PBE run on MoSi4Ti [#38] finished: density of states within about 0.2 eV of the Fermi energy = 0.572 states/eV per atom
PBE run on delta-NNb finished: density of states within about 0.2 eV of the Fermi energy = 0.501 states/eV per atom, GH = 124.6 GPa, E_VRH = 329.5 GPa, single-crystal elastic constant C12 = 141.5 GPa, single-crystal elastic constant C44 = 74.54 GPa, polycrystalline shear wave velocity = 3.891 km s⁻¹ [experiment: shear modulus 165 GPa (Voigt average of elastic constants measured by neutron scattering), Young's modulus 400 GPa (sound velocity), C12 134 GPa (295 K, neutron scattering), C44 117 GPa (295 K, neutron scattering); NNb (hexagonal epsilon-NNb, P63/mmc): transverse speed of sound 4.91 km/s (ceramic, 300 K, ultrasonic interferometry)]
vdW-DF-C09 run on BiKO6Ru2 [#44], -4.5% uniaxial deformation along [001], cell otherwise fixed finished: density of states within about 0.2 eV of the Fermi energy = 0.609 states/eV per atom, spin polarization around the Fermi energy = -10.60 %, largest on-site spin moment = 0.977 Bohr magnetons
AM05 run on V3MoO6 [R3], +2.4% uniaxial strain along [0001] (remark: doubtful) finished: density of states within about 0.2 eV of the Fermi energy = 0.314 states/eV per atom, spin polarization around the Fermi energy = 37.63 %
PBE run on Al3IrMn3Sn [#187], ε_biax = -0.8% in the (0001) plane finished: density of states within about 0.2 eV of the Fermi energy = 0.674 states/eV per atom, spin polarization around the Fermi energy = -23.20 %, largest on-site spin moment = 1.902 Bohr magnetons, total energy per atom referenced to zero strain = 1.895 meV per atom, average in-plane stress (σxx + σyy)/2 (tensile > 0) = -2.682 GPa
LDA run on Pt2CuAl [P4/mmm], +3% uniaxial strain along [110], other dimensions held finished: density of states within about 0.2 eV of the Fermi energy = 0.184 states/eV per atom, mean magnitude of the group velocity on the Fermi surface = 6.152 10⁵ m/s, total energy per atom referenced to zero strain = 12.94 meV per atom, uniaxial stress (tension positive) = 10.10 GPa
PBEsol run on CdIn2Sb4Sn [#8] (remark: doubtful) finished: density of states within about 0.2 eV of the Fermi energy = 0.052 states/eV per atom
rSCAN run on NiP [#63] finished: density of states within about 0.2 eV of the Fermi energy = 0.388 states/eV per atom, mean magnitude of the group velocity on the Fermi surface = 6.933 10⁵ m/s
PBE run on BiO6Pb2Ta [#123], at a pressure of 12 GPa finished: density of states within about 0.2 eV of the Fermi energy = 0.212 states/eV per atom
LDA+SOC run on Ge2Ni3Zn3 [#25], +2.25% shear deformation between [001] and [010] finished: density of states within about 0.2 eV of the Fermi energy = 0.369 states/eV per atom, total energy per atom referenced to zero strain = 0.996 meV per atom, shearing stress = 1.161 GPa
PBE run on C2CrMoSe2 [#10] finished: density of states within about 0.2 eV of the Fermi energy = 0.484 states/eV per atom
PBE run on Ca2GePd2 [#43], +1% biaxial (100) strain at constant perpendicular cell length finished: density of states within about 0.2 eV of the Fermi energy = 0.336 states/eV per atom
LDA run on Si5C3Ge2 [I-4m2], +2.4% uniaxial strain along [001] finished: density of states within about 0.2 eV of the Fermi energy = 0.237 states/eV per atom
PBE run on Co5CuPt2 [#156] finished: density of states within about 0.2 eV of the Fermi energy = 0.866 states/eV per atom, spin polarization around the Fermi energy = -60.57 %, largest on-site spin moment = 1.885 Bohr magnetons
LDA run on IrMo4Nb2Pt [#6] finished: density of states within about 0.2 eV of the Fermi energy = 1.126 states/eV per atom, GH = 102.3 GPa, E_VRH = 274.0 GPa, Poisson's ratio from the Hill-averaged bulk and shear moduli = 0.339, aggregate compressional wave velocity VP = 5.708 km s⁻¹, polycrystalline shear wave velocity = 2.819 km s⁻¹
PBE run on CsLaS6Ti2 [#187] finished: density of states within about 0.2 eV of the Fermi energy = 0.272 states/eV per atom